PBEsol gives Nb$_{5}$Mo$_{4}$Fe (#123) a formation energy from the elements of -0.10 eV per atom.

LDA predicts that Rb$_{4}$MoS$_{4}$ (#215) (remark: doubtful: it includes the strain energy of another functional's geometry) has a formation energy from the elements of -0.93 eV per atom.

TPSS predicts that SrPbZnSb2 (Cmc21) (remark: doubtful: it includes the strain energy of another functional's geometry) has a formation energy from the elements of -0.42 eV per atom.

BEEF-vdW gives Cr$_{3}$Mg$_{4}$Al$_{4}$ (#8) (remark: doubtful: it includes the strain energy of another functional's geometry) a formation energy from the elements of 0.13 eV per atom.

MACE-MPA-0 (machine-learned potential) gives Nb8Ta (I4/mmm) a formation energy from the elements of 0.00 eV per atom.

LDA predicts that Pb$_{2}$GeTe$_{4}$ (#11) (remark: doubtful: it includes the strain energy of another functional's geometry) has a formation energy from the elements of -0.08 eV per atom.

rSCAN gives Ir$_{3}$PtAl$_{4}$ (#10) (remark: doubtful: it includes the strain energy of another functional's geometry) a formation energy from the elements of -0.92 eV per atom.

MACE-MPA-0 (machine-learned potential) gives AgFeRh4Al2 (P4/mmm) a formation energy from the elements of -0.48 eV per atom.

r2SCAN predicts that BaCa2CuSnSiO8 (P3) has a formation energy from the elements of -2.47 eV per atom.

PET-OMat-S (machine-learned potential) gives Sc$_{4}$Si$_{2}$N (#139) a formation energy from the elements of -1.02 eV per atom.

HSE06 gives PbSe$_{3}$ (#11) (remark: doubtful: it includes the strain energy of another functional's geometry) a formation energy from the elements of -0.18 eV per atom.

r2SCAN predicts that L21 NbCo$_{2}$Al has a formation energy from the elements of -0.49 eV per atom.

LAK predicts that SnZnO$_{2}$ (#99) (remark: doubtful: it includes the strain energy of another functional's geometry) has a formation energy from the elements of -1.41 eV per atom.

OFR2 gives VPt$_{2}$ (#141) (remark: doubtful: it includes the strain energy of another functional's geometry) a formation energy from the elements of -0.50 eV per atom. In the lab, VPt2 (Immm) shows a formation enthalpy of -111.6 kJ/mol (direct synthesis calorimetry at 1473 K).

r²SCAN+SOC predicts that Pd$_{4}$Ge (#125) has a formation energy from the elements of -0.30 eV per atom.

MACE-MPA-0 (machine-learned potential) gives PtMoS$_{4}$ (#12) (remark: doubtful: it includes the strain energy of another functional's geometry) a formation energy from the elements of -0.32 eV per atom.